Q: What does vdW-DF give for ordered Ba₁.₅Sr₀.₅VO₄ in Amm2, #38 (remark: doubtful: the result may owe much to the strain of another method's geometry)?
A: The largest atomic spin magnetic moment is 0.893 μ_B.

Task: estimate the HISS result for Fe₄Pd₂Pt₃ in Fmm2, #42 (remark: doubtful: the cells may differ in a second way, such as a distortion that only some of them made, so their differences needn't come from the stated change).
Answer: largest atomic spin magnetic moment 3.439 μ_B

Task: estimate the DFT (PBEsol) result for a (100) slab of PuRu₂Si₂ in I4/mmm, #139 (t_film = 4.1 Å) (remark: doubtful: the result may have an error that comes from the set-up or the analysis).
Answer: largest atomic spin magnetic moment 4.875 μ_B

Task: estimate the PBEsol+SOC result for a (0001) slab of FeCuO₃ in R3̄, #148 (t_film = 4.5 Å) (remark: not the ground state).
Answer: largest atomic spin magnetic moment 1.967 μ_B and maximum on-site orbital magnetic moment (absolute value) 0.061 μ_B

Task: estimate the r2SCAN50 result for Ir on the Al site in AlN (aluminium nitride) (1 in every 24 substituted) (remark: doubtful: differences from other cells or methods may come from unequal k-meshes, smearings or other settings).
Answer: largest atomic spin magnetic moment 1.091 μ_B

Task: estimate the r2SCAN+D4 result for AgCuF₆ in P312, #149.
Answer: largest atomic spin magnetic moment 1.060 μ_B

Q: What does DFT (LDA) give for a (100) slab of Cs₂MoOBr₅ in I4mm, #107 (t_film = 15.0 Å)?
A: The largest atomic spin magnetic moment is 0.803 μ_B.

Task: estimate the hybrid DFT (HSE06) result for the (110) surface of BaRu2O8 in C2/m (9.4 Å film).
Answer: largest atomic spin magnetic moment 0.448 μ_B

Q: What does mTASK give for H₂VSeO₅ in P1̄, #2?
A: The largest atomic spin magnetic moment is 1.287 μ_B.

Task: estimate the hybrid DFT (HSE06) result for a (110) film of Cs₂NaTiBr₆ (~8 Å thick, outermost Br replaced by Cl).
Answer: largest atomic spin magnetic moment 0.898 μ_B

Task: estimate the M06-SX result for Cs₂CuMnI₂Cl₄ in Fmmm, #69.
Answer: largest atomic spin magnetic moment 4.527 μ_B

Task: estimate the r2SCAN+D3(BJ)-ATM result for a sheet of 2H-vanadium(IV) selenide in P6₃/mmc, #194 (N = 3 layers).
Answer: largest atomic spin magnetic moment 1.109 μ_B and orbital moment m_orb of the most strongly magnetic element -0.010 μ_B

Q: What does r2SCAN+rVV10 give for a (001) slab of MgFeF₄ in C2/c, #15 (t_film = 7.1 Å)?
A: The largest atomic spin magnetic moment is 3.495 μ_B.

Q: What does DFT (r2SCAN) give for the (100) surface of CrAsTe in Pca21 (9.4 Å film)?
A: The largest atomic spin magnetic moment is 3.202 μ_B.

Experimentally, YbMnSb2 (orthorhombic Pnma) has an ordered moment of 3.17 μB (single crystal, for Mn, single-crystal neutron diffraction).
Task: estimate the TPSS result for YbMnSb2 in P4/nmm (remark: 4f moments left out).
Answer: largest atomic spin magnetic moment 3.585 μ_B

Q: What does DFT (LDA) give for a neutral Al vacancy (site 4 of 5) in ordered AlP₀.₂As₀.₄Sb₀.₄ in R3m, #160 (70 atoms per supercell)?
A: The largest atomic spin magnetic moment is 0.474 μ_B.

Task: estimate the LDA+U result for CoI₂O₆ in P2₁, #4.
Answer: largest atomic spin magnetic moment 2.663 μ_B

Q: What does HSE06+D3(BJ) give for VMo₂TaS₈ in P6̄m2, #187?
A: The largest atomic spin magnetic moment is 1.235 μ_B.

Task: estimate the hybrid DFT (HSE06) result for LaNiO₂ in P4/mmm, #123.
Answer: largest atomic spin magnetic moment 0.979 μ_B

Task: estimate the DFT (LDA) result for Na₃Mn₂SbO₆ in C2/m, #12.
Answer: largest atomic spin magnetic moment 4.715 μ_B

Task: estimate the DFT (r2SCAN) result for Ge substituting for O in rock-salt BaO in Fm-3m (1 in 27) (remark: doubtful).
Answer: largest atomic spin magnetic moment 1.034 μ_B

Task: estimate the HISS result for a (100) slab of Tl₂MnSnTe₄ in I4̄2m, #121 (t_film = 8.4 Å) (remark: not the ground state).
Answer: largest atomic spin magnetic moment 4.691 μ_B

Task: estimate the TM result for NiBiAsO₅ in P1̄, #2.
Answer: largest atomic spin magnetic moment 1.650 μ_B

Task: estimate the DFT (PBEsol) result for NiAsO₄ in I4₁md, #109.
Answer: largest atomic spin magnetic moment 0.794 μ_B